First-principles data

Task: estimate the DFT-r2SCAN result for Ba3Mg2Cu2Bi4 in P-3m1, No. 164 ((0001)-plane biaxial strain: -2%).
Answer: a 4.690 Å, unit-cell parameter c 18.11 Å, volumetric mass density 6.852 g/cm³, mean NN distance 3.003 Å, minimum first-shell distance around Ba 3.530 Å and maximum first-shell Ba–neighbour separation r_max 3.633 Å

Q: What does DFT-HSE06 give for CaPb4Se5 in I4/m, No. 87 (fixed CaPb4S5 cell)?
A: The optical absorption threshold at 10 per micron is 1.972 eV, the reflectance (589 nm) is 41.66 %, the optical constant n at 589 nm is 4.510, the imaginary refractive index (589 nm) is 0.751, the optical constant n at 193 nm is 1.349 and the imaginary refractive index (193 nm) is 1.985.

Q: What does HSE06+D3(BJ) give for C3Cl3N3 in C2/c, No. 15?
A: The mean atomic volume is 17 Å3/atom.
As measured, C3Cl3N3 (Pmmn) has a volume of 21.63 Å³/atom (diffraction).

Q: What does DFT (LDA) give for ordered MnAl0.5Ga0.5 in P4/mmm, No. 123 (fixed Mn2CuGa cell)?
A: The magnetic moment per atom is 1.0 Bohr magnetons per atom.

Q: What does rVV10 give for SiTe2 in P63/mmc, No. 194 (remark: doubtful)?
A: The DOS near E_F (about ±0.2 eV) is 0.610 states/eV per atom.

Task: estimate the DFT-HSE06 result for ZrWCSi in R3m (remark: doubtful: it includes the strain energy of another functional's geometry).
Answer: enthalpy of formation -0.3 eV atom⁻¹

Task: estimate the SevenNet-l3i5 (machine-learned potential) result for HgGaSbS in R3m, No. 160.
Answer: elastic stiffness constant C44 15.55 GPa, Voigt-Reuss-Hill Poisson ratio ν_VRH 0.298, polycrystalline longitudinal elastic wave velocity v_l 3.046 km/s, transverse elastic wave velocity in the polycrystal 1.634 km/s and Debye temperature Θ_D from the average sound velocity 177.7 K

Q: What does DFT-PBEsol give for Au6CuAl2 in C2/m, No. 12?
A: The theoretical E_g is 0.0 eV.

Task: estimate the PET-MAD-S 1.6 (machine-learned potential) result for Ti3Si5Ge in C2, No. 5.
Answer: bulk modulus 129 GPa

Task: estimate the DFT-PBEsol result for CuAg3V4O12 in Immm, No. 71 ((001) in-plane biaxial strain of +3%, no out-of-plane cell relaxation).
Answer: theoretical E_g 0.0 eV

Q: What does WC give for YRu in P63/mmc, No. 194?
A: The enthalpy of formation is -0.2 eV atom⁻¹.

Q: What does sX-LDA give for A15 Nb3Si in Pm-3n (+2.4% uniaxial strain along [001], other dimensions held)?
A: The theoretical E_g is 0.0 eV.
As measured, unstrained Nb3Si (Pm-3n) has a band gap of 0 eV (a metal, no gap).

Q: What does DFT (LDA) give for Ca3Cu2O4Cl2 in I4/mmm, No. 139 ((100) in-plane biaxial strain of +2%, no out-of-plane cell relaxation)?
A: The DOS near E_F (about ±0.4 eV) is 0.153 states/eV per atom.

Q: What does DFT-HSE06 give for Co2NiCu in P4mm, No. 99?
A: The DOS near E_F (about ±0.2 eV) is 0.327 states/eV per atom, the spin polarization ratio near the Fermi energy is -40.49 % and the largest local magnetic moment (spin contribution) is 2.127 Bohr magnetons.

Task: estimate the DFT-HSE06 result for CsScMnBr6 in P312, No. 149.
Answer: enthalpy of formation -1.8 eV atom⁻¹

Q: What does DFT-PBEsol give for KSnAs in P63mc, No. 186 ((10-10)-plane biaxial strain: -1%)?
A: The effective mass of electrons is 0.10 m₀.

Task: estimate the DFT-HSE06 result for HfPt2Se5Te in P3m1 (remark: doubtful: the average over energy may be far from the value at the Fermi level itself, and can even change the other way).
Answer: DOS near E_F (about ±0.2 eV) 0.055 states/eV per atom

Q: What does PET-OMat-S (machine-learned potential) give for HfNiGa in P-62m, No. 189 ((0001)-plane biaxial strain: -3%)?
A: The mean atomic volume is 15 Å3/atom.

Q: What does WC give for MnPt7 in R-3m, No. 166?
A: The largest local magnetic moment (spin contribution) is 3.892 Bohr magnetons.

Q: What does DFT-r2SCAN give for Hf4Ru5Ga in P4/mmm, No. 123?
A: The elastic stiffness constant C33 is 409.6 GPa, the elastic stiffness constant C44 is 83.04 GPa, the Voigt-Reuss-Hill Poisson ratio ν_VRH is 0.285, the polycrystalline longitudinal elastic wave velocity v_l is 5.174 km/s, the transverse elastic wave velocity in the polycrystal is 2.837 km/s and the Debye temperature Θ_D from the average sound velocity is 372.1 K.

Task: estimate the MACE-MPA-0 (machine-learned potential) result for Hf2V3Fe in R-3m, No. 166.
Answer: elastic stiffness constant C44 66.37 GPa, Voigt-Reuss-Hill Poisson ratio ν_VRH 0.344, polycrystalline longitudinal elastic wave velocity v_l 4.892 km/s, transverse elastic wave velocity in the polycrystal 2.388 km/s and Debye temperature Θ_D from the average sound velocity 319.2 K

Q: What does r²SCAN+D3(BJ) give for Cs3AuGe4 in Pmmn (remark: doubtful: it includes the strain energy of another functional's geometry)?
A: The enthalpy of formation is -0.3 eV atom⁻¹.

Q: What does GFN1-xTB (tight binding) give for Zr2S3 in C2/m (-1.5% uniaxial strain along [100])?
A: The mean atomic volume is 22 Å3/atom.

Q: What does DFT-PBEsol give for Mn2Mo3Pt2Ni3 in P4/mmm, No. 123 ((110)-plane biaxial strain: +1%)?
A: The DOS near E_F (about ±0.2 eV) is 0.872 states/eV per atom, the spin polarization ratio near the Fermi energy is -5.50 %, the E_strained − E_unstrained is 2.352 meV/atom and the mean in-plane normal stress in the tension-positive convention is 2.739 GPa.